Calculated properties

Within r²SCAN, orthorhombic TiZnNi6 (space group Cmmm) is found to have a density of states within about 0.2 eV of the Fermi level of 1.222 states/eV per atom.
antiperovskite Mn3PtN was studied in HSE (remark: not the ground state), where its volume equals 13 Å³ per atom. Measurements on it find a volume of 12.53 Å³/atom (diffraction).
Within HSE, cubic LaZnCu4 (space group F-43m) is found to have a volume of 16 Å³ per atom.
tetragonal Ba2LuO3F (space group P4/nmm) was studied in SevenNet-l3i5+D3(BJ) (machine-learned potential), where its volume equals 18 Å³ per atom.
Within GGA-PBEsol, rhombohedral BaSrZnGa (space group R3m) is found to have a lowest optical phonon at the zone centre (negative if imaginary) of 53.06 cm⁻¹, a resistivity from phonons at 300 K (in the basal plane) of 122.5 μΩ cm, a resistivity from phonons at 300 K (along c) of 278.5 μΩ cm, an electron-phonon coupling constant λ of 0.782 and an electrons' mean free path at 300 K of 1.863 nm.
Al3N2As (space group I-4m2) was studied in r²SCAN (remark: without LO-TO splitting), where its highest zone-center phonon frequency equals 639 cm⁻¹.
Within HSE, ScAlN2 (space group I41/amd) (-1.5% biaxial strain in the (110) plane) is found to have a calculated smallest direct gap of 2.022 eV, an energy relative to the unstrained cell of 8.511 meV/atom and a mean in-plane stress, positive in tension of -9.137 GPa.
monoclinic KRbIn2As2O (space group Cm) (+1.5% shear strain between [010] and [100]) was studied in r²SCAN, where its energy relative to the unstrained cell equals 0.377 meV/atom and its shear stress equals 0.299 GPa.
orthorhombic Sr2AgZn (space group Amm2) was studied in TPSS (remark: doubtful: it includes the strain energy of another functional's geometry), where its formation energy equals -0.2 eV per atom.
trigonal LaInGe2 (space group P-3m1) was studied in GGA-PBEsol, where its calculated band gap equals 0.0 eV.
cubic Mn8N (space group Fm-3m) was studied in r²SCAN, where its net magnetic moment equals 3.2 μB per atom.
orthorhombic Ag2In (space group Immm) was studied in DFT-LDA (remark: doubtful: it includes the strain energy of another functional's geometry), where its formation energy equals 0.0 eV per atom.
Within HSE12s, trigonal Zr2O (space group P-3m1) is found to have a density of states within about 0.2 eV of the Fermi level of 0.244 states/eV per atom and a mean Fermi velocity of 6.738 10⁵ m/s.
Within GGA-PBEsol, triclinic ZnCrP2O7 (space group P1) is found to have a net magnetic moment of 0.4 μB per atom.
tetragonal Sc2BiO2 (space group I4/mmm) was studied in r²SCAN, where its lattice constant a equals 3.657 Å, its lattice constant c equals 12.79 Å, its density equals 6.422 g/cm³, its mean distance to the nearest neighbour equals 2.342 Å and its mean distance from Sc to its 4 nearest neighbours equals 2.076 Å.
tetragonal Rh5PtAu2Zn4 (space group I4/mmm) was studied in PET-OMAD-S (machine-learned potential), where its bulk modulus equals 196 GPa.
SnH4 (space group C2/c) (at 2 GPa) was studied in optPBE-vdW (remark: without LO-TO splitting), where its highest zone-center phonon frequency equals 1902 cm⁻¹.
Within GGA-PBEsol, trigonal In2Al4P3As3 (space group P3m1) (+2% biaxial strain in the (0001) plane, other dimensions held) is found to have a lowest optical phonon at the zone centre (negative if imaginary) of 36.75 cm⁻¹.
Sb4S4I3Cl (space group Cm) was studied in r2SCAN+D3(BJ) (remark: doubtful), where its hole mass (harmonic mean over directions) equals 3.333 m_e.
Ca2SeTe (space group R3m) was studied in rSCAN, where its volume equals 30 Å³ per atom.
cubic LiCu3TiTe4 (space group P-43m) was studied in HISS, where its calculated smallest direct gap equals 2.243 eV.
SbAsS2F2 (space group Pmn21) was studied in r2SCAN+D3(BJ), where its mean electron effective mass equals 0.47 electron masses.
Within MACE-MPA-0 (machine-learned potential), AuCd-type MoIr (+2% biaxial strain in the (001) plane) (remark: without LO-TO splitting) is found to have a highest zone-center phonon frequency of 179 cm⁻¹.
monoclinic Mg10GdY (space group C2/m) was studied in GGA-PBEsol, where its net magnetic moment equals 0.6 μB per atom.
tetragonal MgZn2O3 (space group I-4m2) was studied in WC, where its calculated band gap equals 1.4 eV. Experiment gives MgZn2O3 (alloy, P63mc) a band gap of 3.99 eV (film, optical transmission).
Within GFN1-xTB (tight binding), tetragonal ordered In0.2Ga0.4Al0.4As (space group I-4m2) (+1.5% uniaxial strain along [110]) is found to have an energy relative to the unstrained cell of 0.829 meV/atom and a uniaxial stress, positive in tension of 0.778 GPa.
RhB (space group P63/mmc) was studied in HSE, where its density of states within about 0.2 eV of the Fermi level equals 0.093 states/eV per atom.
Within revM11, rhombohedral magnesium orthovanadate (space group R-3m) is found to have a calculated smallest direct gap of 10.96 eV. When Mg3V2O8 (Cmce) is measured, the optical gap is 3.85 eV (fundamental absorption boundary, optical absorption).
Within SevenNet-l3i5 (machine-learned potential), tetragonal Co3Cu (space group P4/mmm) is found to have a formation energy of 0.1 eV per atom.
orthorhombic HfZrCoNi (space group Amm2) was studied in rev-vdW-DF2, where its density of states within about 0.2 eV of the Fermi level equals 0.798 states/eV per atom and its mean Fermi velocity equals 3.052 10⁵ m/s.
Within HISS, cubic barium iron tantalate (space group Fm-3m) (remark: not the ground state; without LO-TO splitting) is found to have a highest zone-center phonon frequency of 837 cm⁻¹.
Within mBJ, KLiO (space group P4/nmm) is found to have a mean electron effective mass of 0.63 electron masses.